DFT results

RPBE run on Cu4O3 (I41/amd), (112) surface (remark: relaxed again to a volume 9% larger than its try's) finished: RPBE adsorption energy of OH = 0.10 eV, difference in adsorption energy (O minus OH) calculated with the RPBE functional = 1.78 eV
r2SCAN run on calcium ferrite-type CaAl2O4 (Pnma) finished: ρ_calc = 3.99 g/cm³, energy above the convex hull of competing phases = 32 meV per atom, cohesive energy = 6.24 eV per atom; vs lab value: CaAl2O4 (P21/c): density = 2.98 g/cm³ (printed as relative density)
r2SCAN+rVV10 run on Bi4PbS7 (Cm), neutral V_S defect finished: net moment change per monovacancy (ΔM_vac) = 0.00 Bohr magnetons
GW (G0W0 from r2SCAN) run on alpha-gallium oxide (R-3c), start: r²SCAN finished: calculated band gap = 4.9 eV; vs lab value: band gap = 5.1 eV (α, corundum)
r2SCAN run on Y2Zn5Al3 (Ibam) finished: B0 = 85 GPa
r2SCAN run on Pb3Li8 (R-3m) finished: average volume per atom = 19 A^3/atom; vs lab value: volume = 19.03 Å³/atom (diffraction)
band alignment in G0W0 (on r2SCAN's bands) run on TiLaTlO4 (0 0 1) (P4/nmm) finished: G0W0 ionization potential of the most stable surface = 5.56 eV, EA (G0W0) = 1.56 eV
r2SCAN run on Lu2NiIn2Sn4 (Cmmm), (130) surface, no spin finished: workfunction = 4.3 eV
r2SCAN+rVV10 run on cesium lead bromide (1 1 1) (Pnma) finished: surface energy per unit area = 0.3 J/m²
r2SCAN+rVV10 run on SnB2S4 (Cccm) finished: average volume per atom = 18 A^3/atom
r2SCAN run on Cu2MgSiSe4 (Pmn21) finished: ρ_calc = 4.68 g/cm³, energy above the convex hull of competing phases = 14 meV per atom, cohesive energy = 3.68 eV per atom; vs lab value: density = 4.676 g/cm³ (orthorhombic, single crystal, calculated from X-ray cell)
r2SCAN run on OsHf15Ge16 (Cm) finished: net spin moment = 0.0 Bohr magnetons per atom
r2SCAN run on Rh3NiMg4 (10-11) (R-3m), spin polarization neglected finished: surface energy per unit area = 1.8 J/m²
r2SCAN run on Rh5Ni5Th2 (Pmmm) finished: net spin moment = 0.0 Bohr magnetons per atom
r2SCAN run on FeCr47C48 (P-62m) finished: average volume per atom = 8 A^3/atom
HSE06 run on CrDy3O6 (R-3) (remark: 4f levels left out) finished: calculated band gap = 4.8 eV